* NbTi5CN5 (P3m1, No. 156), neutral C-on-N antisite defect (CN) (site 1 of 5), 48-atom host supercell: r2SCAN average outward breathing displacement of the defect's nearest neighbours -0.013 Å, maximum atomic displacement in the host lattice 0.109 Å
* Pb4Ag (Ccce, No. 68): LAK theoretical band gap 0.0 eV
* Cu3SbSe4 (P-43m), neutral Sb vacancy, 32-atom cell, from the pure elements: LDA (remark: doubtful: it includes the strain energy of another functional's geometry) defect formation energy 2.1 eV
* Fe3MnY2Ge4 (C222, No. 21): r2SCAN DOS within ~0.4 eV of EF 0.557 states/eV per atom, degree of spin polarisation around EF -5.24 %, maximum atom-resolved spin moment 3.144 μ_B
* In4GeS3 (I4/mmm, No. 139): HSE06 theoretical band gap 0.0 eV
* Zn6Ag3Au2 (100) (C2/m, No. 12), 18.7 Å slab: PBEsol vacuum work function 4.5 eV
* Mo2Ti2CN (010) (Imm2, No. 44), 4.2 Å slab: LDA (remark: doubtful: it includes the strain energy of another functional's geometry) surface formation energy 2.4 J/m^2
* Cd2OS (110) (I-42d, No. 122), 7.7 Å slab: HSE06 theoretical lowest direct bandgap 2.087 eV
* TiSn2S6, Nb substituting for Ti in a sheet, 1 in 4: rev-vdW-DF2 vacuum work function 6.3 eV
* BiSbSSe2 (P2/m, No. 10): HISS theoretical band gap 0.7 eV
* Fe2Ir (Cmcm): PBEsol (remark: not the ground state; doubtful) aggregate shear-wave velocity VS 3.399 km s⁻¹, Debye temperature from elastic wave velocities 494.5 K, degree of spin polarisation around EF 2.78 %
* ordered Mg0.75Zn0.25LaSn (C2/m, No. 12): r2SCAN Mg–neighbour distance averaged over the 12 closest atoms 3.281 Å, Zn–neighbour distance averaged over the 12 closest atoms 3.277 Å
* silver indium sulfide (100) (Pna2_1, No. 33), 14.0 Å slab: HSEsol theoretical lowest direct bandgap 1.697 eV [experiment: bulk AgInS2 (Pna21): band gap = 1.98 eV (300 K, polarized electroreflectance)]
* SrRuNiSi2 (I-4m2), (100) surface, 6.0 Å film: HSE06 theoretical band gap 0.0 eV
* Sr5CaSe6 (P-62m): MACE-MPA-0 (machine-learned potential) shear modulus (VRH average) 24.33 GPa, Young's modulus E in the Hill approximation 60.65 GPa, ω_max(Γ) of the simulation cell 192.8 cm⁻¹, enthalpy of mixing ΔH_mix from the P63/mmc end members CaSe and SrSe 5.245 meV/atom, Voigt-Reuss-Hill Poisson ratio ν_VRH 0.246, isotropic aggregate VP 4.105 km s⁻¹
* SbSeCl, N incorporated on the Se sublattice (NSe) in a sheet, on 1 of 10 sublattice sites: HSE06 (remark: doubtful) total spin magnetic moment of the cell 1 μ_B
* RuRe3 (100) (Imm2, No. 44), 6.8 Å slab: r2SCAN DOS within ~0.2 eV of EF 0.627 states/eV per atom
* Ti2CAs (R-3m, No. 166): HSE06 DOS within ~0.4 eV of EF 0.429 states/eV per atom
* Ir2Ba2S3O (Pm, No. 6): HSE06 (remark: doubtful: it includes the strain energy of another functional's geometry) heat of formation -1.3 eV/atom
* Fe3CoSi4 (R3), Au substituting for Fe, 1 in 12: HSE12s DOS within ~0.4 eV of EF 0.156 states/eV per atom, degree of spin polarisation around EF 16.70 %, total spin magnetic moment of the cell 21.01 μ_B, maximum atom-resolved spin moment 2.214 μ_B
* Bi3GaAl2Cs3H3 (R3, No. 146): r2SCAN density ρ 5.256 g/cm3, mean nearest-neighbour distance 2.234 Å, cell length a 7.917 Å, c-axis lattice parameter 20.12 Å, mean shortest distance from Ga to any other atom 1.628 Å, mean shortest distance from Al to any other atom 1.645 Å
* Cu5Au2Pd4 (100) (C2/m, No. 12), 12.8 Å slab: r²SCAN+SOC vacuum work function 4.7 eV
* Mg6RhAg2 (P-3m1): PBEsol DOS within ~0.4 eV of EF 0.356 states/eV per atom
* MoInO4 (Cmmm): HSE06 (remark: doubtful) me* 1.27 mₑ